Calculated properties

Formula & Space group & Method & Remark & Result & experimental value \\
\hline
K₂ZnI₄ & P2₁, monoclinic & G0W0 with the Bethe-Salpeter equation (from r2SCAN) & - & calculated optical gap by G0W0 and the Bethe-Salpeter equation 4.64 eV; energy of the lowest direct exciton by G0W0 and the Bethe-Salpeter equation 4.64 eV; calculated binding energy of the exciton that the optical gap counts 0.92 eV & - \\
K2CaSnO4 & P2/m & G0W0 with the Bethe-Salpeter equation (from r2SCAN) & - & calculated optical gap by G0W0 and the Bethe-Salpeter equation 3.92 eV; energy of the lowest direct exciton by G0W0 and the Bethe-Salpeter equation 3.92 eV; calculated binding energy of the exciton that the optical gap counts 0.45 eV & - \\
RbTaCl₆ & C2/c, monoclinic & G0W0 with the Bethe-Salpeter equation (from r2SCAN) & - & calculated optical gap by G0W0 and the Bethe-Salpeter equation 3.46 eV; energy of the lowest direct exciton by G0W0 and the Bethe-Salpeter equation 3.46 eV; calculated binding energy of the exciton that the optical gap counts 1.67 eV & - \\
SrBe₃O₄ & P-62c, hexagonal & G0W0 with the Bethe-Salpeter equation (from r2SCAN) & - & calculated optical gap by G0W0 and the Bethe-Salpeter equation 6.11 eV; energy of the lowest direct exciton by G0W0 and the Bethe-Salpeter equation 6.11 eV; calculated binding energy of the exciton that the optical gap counts 0.67 eV & - \\
palmierite-type Ba₃V₂O₈ & - & G0W0 with the Bethe-Salpeter equation (from r2SCAN) & estimated for the indirect exciton, with the direct one at 4.22 eV & calculated optical gap by G0W0 and the Bethe-Salpeter equation 4.03 eV & band gap = 3.57 eV (powder, UV-vis diffuse reflectance) \\
α-ZrNCl & - & G0W0 with the Bethe-Salpeter equation (from r2SCAN) & - & calculated optical gap by G0W0 and the Bethe-Salpeter equation 2.80 eV; energy of the lowest direct exciton by G0W0 and the Bethe-Salpeter equation 2.80 eV; calculated binding energy of the exciton that the optical gap counts 0.35 eV & ZrNCl (R-3m): band gap = 3.0 eV \\
RbAlCl₄ & Pnma, orthorhombic & G0W0 with the Bethe-Salpeter equation (from r2SCAN) & - & calculated optical gap by G0W0 and the Bethe-Salpeter equation 7.72 eV; energy of the lowest direct exciton by G0W0 and the Bethe-Salpeter equation 7.72 eV; calculated binding energy of the exciton that the optical gap counts 1.13 eV & - \\